{"compound": "ordered RbTe₀.₇₅Se₀.₂₅", "space_group": "Pm", "system": "+3% biaxial strain parallel to (001), zero out-of-plane strain", "method": "LDA", "computed band gap [eV]": 0.76}
{"compound": "C7H6ClNO2", "space_group": "P-1", "method": "DD-r2SCANH", "computed band gap [eV]": 6.45}
{"compound": "Fe₂IrRhZr₄", "space_group": "P4/mmm", "method": "PBEsol+DMFT", "computed band gap [eV]": 0.00}
{"compound": "Pd6AuCu2Sn3", "space_group": "Pmmm", "system": "-2.25% biaxial strain in the (010) plane, other dimensions held", "method": "optB88-vdW", "computed band gap [eV]": 0.00}
{"compound": "AlAsGaP", "space_group": "Pmm2", "system": "-3% biaxial strain parallel to (001)", "method": "LDA", "computed band gap [eV]": 0.82}
{"compound": "C₈H₁₄O₆Te₂", "space_group": "P1̄", "method": "HSE06+D3", "computed band gap [eV]": 5.01}
{"compound": "Ga4S2Se3Te", "space_group": "Pm", "method": "HSE06+D3(BJ)", "computed band gap [eV]": 0.00}
{"compound": "naphthalene", "space_group": "P2₁/c", "system": "at 0.5 GPa", "method": "r2SCAN+D3(BJ)", "computed band gap [eV]": 3.15, "expt.": "C10H8 (P21/c) at ambient pressure: optical gap = 3.9 eV (lowest singlet exciton)"}
{"compound": "wolframite-type GaTaO4", "space_group": "P2/c", "method": "HSE06", "computed band gap [eV]": 5.15, "expt.": "band gap = 4.61 eV (powder, diffuse reflectance)"}
{"compound": "RhFe7", "space_group": "Fm-3m", "method": "r2SCAN-L", "computed band gap [eV]": 0.00}
{"compound": "C4H5N3Se", "space_group": "P-1", "system": "at 3 GPa", "method": "HISS", "computed band gap [eV]": 4.62}
{"compound": "Ag3AsO4", "space_group": "P-43n", "system": "at 4 GPa", "method": "HSE06", "remark": "doubtful", "computed band gap [eV]": 1.15, "expt.": "Ag3AsO4 (P-43n) at ambient pressure: band gap = 1.6 eV (powder)"}